DFT results

Task: estimate the HSE06@PBE result for the (100) face of GaAl$_2$PAs$_2$ [I$\bar{4}$m2, tetragonal] (4.0-Å-thick slab).
Answer: ionization energy 5.94 eV

Task: estimate the HSE result for the (001) surface of ZnWO4 [P2/c] (7.5 Å film).
Answer: ionization energy 8.72 eV

Q: What does GGA-PBE give for a (100) film of Ga2O3 (about 12 Å thick)?
A: The ionization energy is 7.01 eV.

Q: What does GGA-PBEsol give for the (110) face of BC$_2$N [P222$_1$, orthorhombic] (12.8-Å-thick slab)?
A: The ionization energy is 5.55 eV.

Task: estimate the GGA-PBEsol result for the (10$\bar{1}$0) face of wurtzite zinc monoxide (8.4-Å-thick slab).
Answer: ionization energy 5.86 eV
In the lab, it shows an ionisation energy of 7.82 eV ((10-10) face).

Q: What does GGA-PBEsol give for the (11$\bar{2}$0) face of ordered Sn$_{0.25}$Si$_{0.25}$Ge$_{0.5}$ [P3m1, trigonal] (4.1 Å slab, dangling bonds saturated with H)?
A: The ionization energy is 5.41 eV.

Q: What does GGA-PBE give for the (110) face of Cs$_2$MoTlF$_6$ [Fm$\bar{3}$m, cubic] (13.5-Å-thick slab)?
A: The ionization energy is 3.02 eV.

Q: What does HSE06@PBE give for the (001) face of wolframite-type indium orthotantalate (10.3-Å-thick slab)?
A: The ionization energy is 7.99 eV.

Q: What does GGA-PBEsol give for the (110) face of HfSiO$_4$ (hafnium(IV) silicate) [F$\bar{4}$3m, cubic] (11.7-Å-thick slab)?
A: The ionization energy is 5.53 eV.

Q: What does PBE0@PBE give for the (001) surface of rock-salt AgCl [Fm-3m] (10.9 Å film)?
A: The ionization energy is 7.14 eV.
Experiment gives AgCl (Fm-3m) an ionisation energy of 7.55 eV (UPS).

Task: estimate the GGA-PBEsol result for the (100) surface of NaLiAsPN4 [I-4] (9.9 Å film).
Answer: ionization energy 4.52 eV

Q: What does GGA-PBE give for the (110) face of chalcopyrite CGSe (7.9-Å-thick slab)?
A: The ionization energy is 5.12 eV.

Q: What does HSE06@PBE give for a two-dimensional crystal of ordered Sb$_2$Se$_{1.5}$Te$_{1.5}$ [Pm, monoclinic] (2L) (remark: doubtful)?
A: The ionization energy is 5.25 eV.

Q: What does HSE06@PBE give for a neutral selenium-on-tellurium antisite in a sheet of ordered GaTe$_{0.5}$Se$_{0.5}$ (supercell size: 36 atoms) (remark: doubtful)?
A: The ionization energy is 6.10 eV.

Q: What does GGA-PBEsol give for the (001) face of ordered Zr$_{0.5}$Ti$_{0.5}$O$_2$ [P2/c, monoclinic] (5.1-Å-thick slab)?
A: The ionization energy is 5.98 eV.

Task: estimate the WC result for the (0001) surface of ilmenite-type ZnTiO3 [R-3] (4.6 Å film).
Answer: ionization energy 6.02 eV

Task: estimate the GGA-PBE result for the (100) face of AuPS$_4$ [I$\bar{4}$, tetragonal] (9.8-Å-thick slab).
Answer: ionization energy 5.89 eV

Task: estimate the GGA-PBE result for a two-dimensional crystal of MnPtSe$_2$S$_2$.
Answer: ionization energy 5.63 eV

Q: What does GGA-PBE give for the (010) face of BeZn$_2$S$_2$Te [Imm2, orthorhombic] (3.9-Å-thick slab)?
A: The ionization energy is 4.71 eV.

Q: What does r²SCAN give for the (010) face of GaBAl$_2$As$_2$Sb$_2$ [Cm, monoclinic] (10.0-Å-thick slab)?
A: The ionization energy is 5.26 eV.

Task: estimate the LDA result for a two-dimensional crystal of GeSb$_2$SeTe$_3$ [R3m, rhombohedral] (thickness 1 layer) (remark: doubtful).
Answer: ionization energy 4.56 eV

Q: What does r²SCAN give for the (001) face of SnGe$_2$O$_6$ [C2/c, monoclinic] (5.3-Å-thick slab)?
A: The ionization energy is 7.27 eV.

Task: estimate the LDA result for the (100) face of ordered Ge$_{0.5}$Sn$_{0.5}$O$_2$ [Cmmm, orthorhombic] (9.8-Å-thick slab).
Answer: ionization energy 7.90 eV

Task: estimate the LDA result for the (11$\bar{2}$0) face of B$_2$NP [R3m, rhombohedral] (5.8-Å-thick slab).
Answer: ionization energy 5.52 eV

Q: What does HSEsol give for a sheet of 1T-SnSe2 [P-3m1] (3 layers)?
A: The ionization energy is 6.48 eV.

Task: estimate the GGA-PBEsol result for the (100) face of GaB$_2$N$_3$ [Imm2, orthorhombic] (6.8-Å-thick slab).
Answer: ionization energy 5.77 eV

Task: estimate the LDA result for a two-dimensional crystal of In$_2$Te$_5$ (diindium pentatelluride) [Cmc2$_1$, orthorhombic] (thickness 1 layer).
Answer: ionization energy 5.10 eV

Q: What does PBE+D3(BJ) give for the (100) surface of MgZn3S4 [Pmn21] (7.7 Å film)?
A: The ionization energy is 6.10 eV.

Task: estimate the LDA result for the (001) face of alpha-lead difluoride (7.6-Å-thick slab).
Answer: ionization energy 6.54 eV

Task: estimate the AM05 result for the (11$\bar{2}$0) face of ScZn$_2$Te$_3$H [P$\bar{6}$m2, hexagonal] (7.8-Å-thick slab).
Answer: ionization energy 5.10 eV

Task: estimate the PBE+D3 result for the (0001) face of corundum-type indium sesquioxide [R$\bar{3}$c, rhombohedral] (4.8-Å-thick slab).
Answer: ionization energy 5.71 eV
In experiments on In2O3 (Ia-3), the ionisation energy is 8.15 eV.

Q: What does RPBE+D3 give for the (100) face of rutile-type silicon(IV) oxide (8.4-Å-thick slab)?
A: The ionization energy is 8.54 eV.
In the lab, SiO2 (amorphous) shows an ionisation energy of 9.4 eV.